Formula & Symmetry & Case & Method & Result & observed \\
\hline
monoclinic C$_{2}$H$_{3}$AgClN & P2$_{1}$/m, no. 11 & at 1.5 GPa & HSE06+D3 & a-axis length 3.781 Å; b 6.181 Å; c 8.940 Å; mass per unit volume 2.957 g/cm^3; average nearest-neighbor distance ⟨d$_{NN}$⟩ 1.386 Å; min. Ag–1NN distance 2.044 Å & - \\
CrTi2HfC2N2 & Cm & Cm order with 58% unlike pairs & r²SCAN & a-axis length 10.14 Å; b 3.091 Å; c 10.66 Å; mass per unit volume 7.651 g/cm^3; average nearest-neighbor distance ⟨d$_{NN}$⟩ 2.112 Å & - \\
Ti2Co5NiAl4 & I4/mmm & - & r²SCAN & a-axis length 4.116 Å; c 16.89 Å; mass per unit volume 6.464 g/cm^3; average nearest-neighbor distance ⟨d$_{NN}$⟩ 2.483 Å; min. Ti–1NN distance 2.486 Å; first-shell Ti bond distance (max.) 2.505 Å & - \\
monoclinic Ba$_{6}$Se$_{4}$S & C2/m, no. 12 & - & r²SCAN & a-axis length 8.099 Å; b 13.97 Å; c 8.098 Å; mass per unit volume 4.512 g/cm^3; average nearest-neighbor distance ⟨d$_{NN}$⟩ 3.261 Å; interaxial angle β in the conventional cell 109.7 deg & - \\
tetragonal Rh$_{6}$CoNiAl$_{8}$ & I4/mmm, no. 139 & (001) biaxial strain, ε = +1.5% & r²SCAN & a-axis length 4.248 Å; c 23.14 Å; mass per unit volume 7.565 g/cm^3; average nearest-neighbor distance ⟨d$_{NN}$⟩ 2.557 Å; min. Ni–1NN distance 2.512 Å; first-shell Ni bond distance (max.) 2.512 Å & - \\
triclinic ReTe$_{2}$Cl$_{12}$ & P-1, no. 2 & uniaxial [001] strain of -2.4% & r2SCAN+rVV10 & a-axis length 6.486 Å; b 6.893 Å; c 10.30 Å; mass per unit volume 3.634 g/cm^3; average nearest-neighbor distance ⟨d$_{NN}$⟩ 2.343 Å; min. Re–1NN distance 2.356 Å & - \\
NbSnSe$_{4}$ & - & 2D sheet & r²SCAN & a-axis length 3.664 Å; b 6.756 Å; average nearest-neighbor distance ⟨d$_{NN}$⟩ 2.631 Å; separation of the outermost nuclei along the surface normal 3.102 Å; min. Sn–1NN distance 2.723 Å; first-shell Sn bond distance (max.) 2.773 Å & - \\
MoRuCoAl9 & R3 & - & GGA-PBEsol & a-axis length 4.855 Å; c 25.38 Å; mass per unit volume 4.796 g/cm^3; average nearest-neighbor distance ⟨d$_{NN}$⟩ 2.584 Å & - \\
orthorhombic Au$_{4}$In & Imma, no. 74 & - & r²SCAN & a-axis length 4.269 Å; b 5.722 Å; c 15.21 Å; mass per unit volume 16.14 g/cm^3; average nearest-neighbor distance ⟨d$_{NN}$⟩ 2.833 Å & - \\
hexagonal N & P6$_{3}$/mmc, no. 194 & (0001) biaxial strain, ε = +1% & HSE06+D3 & a-axis length 3.703 Å; mass per unit volume 1.061 g/cm^3; average nearest-neighbor distance ⟨d$_{NN}$⟩ 1.102 Å; min. N–1NN distance 1.102 Å; first-shell N bond distance (max.) 1.102 Å & unstrained N2 (β, hexagonal, P63/mmc): density = 0.995 g/cm³ (X-ray); unstrained N2 (β-N, P63/mmc): a = 4.046, c = 6.629 Å \\
MnFe2Ni8 & C2/m & +2.4% uniaxial strain along [100] & GGA-PBEsol & a-axis length 12.90 Å; b 3.453 Å; c 5.541 Å; mass per unit volume 8.885 g/cm^3; average nearest-neighbor distance ⟨d$_{NN}$⟩ 2.447 Å; min. Fe–1NN distance 2.435 Å & - \\
rhombohedral CrWN$_{2}$ & R3m, no. 160 & ↑↑↓ spin order & GGA-PBEsol & a-axis length 2.858 Å; c 15.80 Å; mass per unit volume 11.75 g/cm^3; average nearest-neighbor distance ⟨d$_{NN}$⟩ 2.098 Å & - \\
tetragonal RuRh$_{2}$In$_{3}$ & I4/mmm, no. 139 & (001) biaxial strain, ε = +0.75% & r²SCAN & a-axis length 4.566 Å; c 19.11 Å; mass per unit volume 10.86 g/cm^3; average nearest-neighbor distance ⟨d$_{NN}$⟩ 2.776 Å; min. Rh–1NN distance 2.776 Å; first-shell Rh bond distance (max.) 2.791 Å & - \\
rhombohedral Ba$_{2}$SrV$_{2}$O$_{8}$ & R-3m, no. 166 & - & HSE & a-axis length 5.766 Å; c 20.95 Å; mass per unit volume 4.890 g/cm^3; average nearest-neighbor distance ⟨d$_{NN}$⟩ 1.898 Å & - \\
tetragonal Y$_{2}$PdCu$_{3}$Ga$_{4}$ & P-4m2, no. 115 & - & r²SCAN & a-axis length 4.060 Å; c 10.38 Å; mass per unit volume 7.316 g/cm^3; average nearest-neighbor distance ⟨d$_{NN}$⟩ 2.557 Å & - \\
triclinic AlBrI$_{2}$ & P-1, no. 2 & - & HSE06+D3 & a-axis length 7.233 Å; b 7.674 Å; c 7.860 Å; mass per unit volume 3.488 g/cm^3; average nearest-neighbor distance ⟨d$_{NN}$⟩ 2.402 Å; min. Br–1NN distance 2.251 Å & - \\
triclinic C$_{11}$H$_{12}$FIN$_{4}$O$_{3}$ & P1, no. 1 & at 0.5 GPa & r2SCAN+D3(BJ) & a-axis length 5.434 Å; b 6.743 Å; c 8.964 Å; mass per unit volume 2.144 g/cm^3; average nearest-neighbor distance ⟨d$_{NN}$⟩ 1.177 Å; min. C–1NN distance 1.074 Å & C11H12FIN4O3 (P1): a = 5.26, b = 7.157, c = 9.013 Å (single crystal, 293 K, single-crystal X-ray diffraction, on the paper's own axes) \\
triclinic C$_{12}$H$_{24}$N$_{2}$S$_{2}$ & P-1, no. 2 & - & HSE06+D3 & a-axis length 4.631 Å; b 6.090 Å; c 13.97 Å; mass per unit volume 1.209 g/cm^3; average nearest-neighbor distance ⟨d$_{NN}$⟩ 1.125 Å & - \\
Na4Cd4P2BiSb & Pm & - & GGA-PBEsol & a-axis length 8.146 Å; b 4.723 Å; c 8.175 Å; mass per unit volume 5.233 g/cm^3; average nearest-neighbor distance ⟨d$_{NN}$⟩ 2.787 Å; interaxial angle β in the conventional cell 109.5 deg & - \\
cubic TiV$_{2}$Mo & Fm-3m, no. 225 & - & r²SCAN & a-axis length 6.160 Å; mass per unit volume 6.983 g/cm^3; average nearest-neighbor distance ⟨d$_{NN}$⟩ 2.667 Å & - \\
monoclinic Cs$_{2}$NiRhS$_{4}$ & P2/c, no. 13 & - & r²SCAN & a-axis length 7.744 Å; b 7.444 Å; c 6.400 Å; mass per unit volume 5.183 g/cm^3; average nearest-neighbor distance ⟨d$_{NN}$⟩ 2.626 Å; interaxial angle β in the conventional cell 105.2 deg & - \\
Pb3SnMgTe5 & R3m & -2% uniaxial strain along [11-20] & r²SCAN & a-axis length 4.518 Å; c 55.97 Å; mass per unit volume 7.162 g/cm^3; average nearest-neighbor distance ⟨d$_{NN}$⟩ 3.130 Å; min. Mg–1NN distance 2.989 Å; first-shell Mg bond distance (max.) 3.229 Å & - \\
rhombohedral BaNi$_{3}$ & R-3m, no. 166 & (0001) biaxial strain, ε = -1.5% & r²SCAN & a-axis length 4.025 Å; c 16.01 Å; mass per unit volume 6.951 g/cm^3; average nearest-neighbor distance ⟨d$_{NN}$⟩ 2.480 Å; min. Ni–1NN distance 2.336 Å; first-shell Ni bond distance (max.) 2.374 Å & - \\
M'-LuTaO$_{4}$ & P2/c, no. 13 & (100) biaxial strain, ε = -1% & r²SCAN & a-axis length 5.098 Å; b 5.369 Å; c 5.199 Å; mass per unit volume 9.855 g/cm^3; average nearest-neighbor distance ⟨d$_{NN}$⟩ 1.968 Å; min. Lu–1NN distance 2.243 Å & LuTaO4 (M'-type fergusonite, P2/a, P2/c): a = 5.237, b = 5.424, c = 5.058 Å (ceramic, P2/a setting, powder XRD, on the paper's own axes); unstrained LuTaO4 (phase not stated): density = 9.75 g/cm³ \\
orthorhombic Pt$_{5}$Cu$_{2}$Al$_{7}$ & Cmmm, no. 65 & (001) biaxial strain, ε = -0.8% & r²SCAN & a-axis length 4.078 Å; b 28.56 Å; c 3.341 Å; mass per unit volume 11.02 g/cm^3; average nearest-neighbor distance ⟨d$_{NN}$⟩ 2.614 Å; min. Cu–1NN distance 2.602 Å & - \\
MoCr5AlGa & Pmm2 & - & r²SCAN & a-axis length 4.614 Å; b 4.618 Å; c 4.656 Å; mass per unit volume 7.577 g/cm^3; average nearest-neighbor distance ⟨d$_{NN}$⟩ 2.348 Å; min. Al–1NN distance 2.554 Å & - \\
Al3BN4 & R3m & - & HSE & a-axis length 2.974 Å; c 29.07 Å; mass per unit volume 3.305 g/cm^3; average nearest-neighbor distance ⟨d$_{NN}$⟩ 1.758 Å & - \\
Al4CO4 & Cmc21 & -0.5% uniaxial strain along [100] & HSE & a-axis length 5.705 Å; b 8.569 Å; c 9.109 Å; mass per unit volume 2.744 g/cm^3; average nearest-neighbor distance ⟨d$_{NN}$⟩ 1.798 Å; min. C–1NN distance 1.895 Å & Al4CO4 (Cmc21): a = 5.76, b = 8.537, c = 9.121 Å (diffraction, on the paper's own axes) \\
cubic CO$_{2}$ & Pa-3, no. 205 & - & HSE06+D3 & a-axis length 5.664 Å; mass per unit volume 1.609 g/cm^3; average nearest-neighbor distance ⟨d$_{NN}$⟩ 1.162 Å; min. C–1NN distance 1.162 Å; first-shell C bond distance (max.) 1.162 Å & a = 5.57 Å (cP12), density = 1560 kg/m³ (dry ice) \\
stannite Cu$_{2}$CdSiTe$_{4}$ & I-42m, no. 121 & (110) biaxial strain, ε = -2.4% & HSE & a-axis length 6.150 Å; c 11.62 Å; mass per unit volume 5.886 g/cm^3; average nearest-neighbor distance ⟨d$_{NN}$⟩ 2.566 Å; min. Cd–1NN distance 2.809 Å; first-shell Cd bond distance (max.) 2.846 Å & unstrained Cu2CdSiTe4 (stannite, I-42m): density = 5.86 g/cm³ (300 K, X-ray); unstrained Cu2CdSiTe4 (tetragonal, I-42m): a = 6.12, c = 11.79 Å \\
hexagonal AgCu$_{7}$ & P-6m2, no. 187 & - & r²SCAN & a-axis length 4.119 Å; c 7.349 Å; mass per unit volume 8.500 g/cm^3; average nearest-neighbor distance ⟨d$_{NN}$⟩ 2.371 Å & - \\
monoclinic C$_{3}$HClS$_{3}$ & P2$_{1}$/c, no. 14 & - & r2SCAN+D3(BJ) & a-axis length 3.988 Å; b 10.61 Å; c 13.53 Å; mass per unit volume 1.966 g/cm^3; average nearest-neighbor distance ⟨d$_{NN}$⟩ 1.497 Å; interaxial angle β in the conventional cell 95.30 deg & - \\